Crystal & Symmetry & Case & observed & Method & Result \\
\hline
InYAl2N4 & P3m1, trigonal & -3% isotropic strain within the (0001) plane & - & DFT (PBEsol) & average volume per atom 13 A^3/atom \\
C2H3P & Cmc2_1, orthorhombic & - & - & vdW-DF-cx & CBM effective mass 1.34 mₑ \\
double perovskite Ba2ScNbO6 & Fm-3m & - & a = 8.234 Å (X-ray powder diffraction) & DFT (PBEsol) & density 6.146 g/cm³; average nearest-neighbor distance 2.184 Å; cell parameter a 8.191 Å; mean bond length between the Sc site and its 6 nearest neighbours 2.104 Å \\
UGeSe & I4/mmm, tetragonal & +1.5% uniaxial strain parallel to [001] & - & LDA (VWN) & total magnetic moment per atom 0.6 Bohr magnetons per atom \\
W6PtRh & P4/mmm, tetragonal & - & - & PET-OMat-S (machine-learned potential) & average volume per atom 16 A^3/atom \\
Ta2RuCo & P4/mmm & at 12 GPa & - & DFT (PBEsol) & volume strain εV -4.231 % \\
Ca2ScAgTe4 & P2/m, monoclinic & - & - & HSE06 hybrid DFT & computed min. direct gap 1.320 eV \\
Fe6Cu3PdMn2 & P4/mmm & - & - & PET-OMat-S (machine-learned potential) & elastic modulus C44 118.0 GPa; νH 0.266; longitudinal wave velocity of the polycrystalline aggregate 5.418 km s⁻¹; transverse sound velocity vt of the polycrystalline aggregate 3.058 km s⁻¹; elastic Debye temperature θD 443.5 K \\
InNbP2O8 & C2/m & at 3 GPa & - & r2SCAN meta-GGA & computed energy gap 1.3 eV \\
Pd2Sn3 & P6_3/mmc, hexagonal & -4.5% isotropic strain within the (10-10) plane & - & HSE06 hybrid DFT & density of states within about 0.2 eV of the Fermi energy 0.255 states/eV per atom; strain energy per atom 34.53 meV per atom; average of the two in-plane principal stresses (tension taken as positive) -5.771 GPa \\
La2PbHfO6 & R3 & on the lattice of La2PbTiO6 & - & DFT (PBEsol) & optical absorption threshold at 10 per micron 3.267 eV; reflectivity at 589 nm 18.00 %; real refractive index (589 nm) 2.474; extinction coefficient at 589 nm 0.000; real refractive index (193 nm) 2.322; extinction coefficient at 193 nm 1.500 \\
Ti2Ru7 & Fmmm, orthorhombic & under uniaxial strain of +1.5% in the [001] direction, other dimensions fixed & - & HSE06 hybrid DFT & density of states within about 0.2 eV of the Fermi energy 0.849 states/eV per atom; strain energy per atom 3.553 meV per atom; σ_uniaxial (tensile > 0) 5.258 GPa \\
In3AsS3 & Cm & -2.25% biaxial strain in the (010) plane, other dimensions held & - & MACE-MPA-0 (machine-learned potential) & strain energy per atom 6.418 meV per atom; average of the two in-plane principal stresses (tension taken as positive) -1.653 GPa \\
Mg3HgS3Se & Amm2, orthorhombic & - & - & r2SCAN meta-GGA & E_f -1.2 eV/atom \\
ZrTeF2 & Pmmn & - & - & B1WC & optical absorption threshold at 10 per micron 2.441 eV; reflectivity at 589 nm 32.41 %; real refractive index (589 nm) 3.637; extinction coefficient at 589 nm 0.152; real refractive index (193 nm) 1.363; extinction coefficient at 193 nm 1.597 \\
TaMoRu2Ni2Si6 & Cm, monoclinic & +3% uniaxial strain parallel to [001] & - & BEEF-vdW & computed energy gap 0.0 eV \\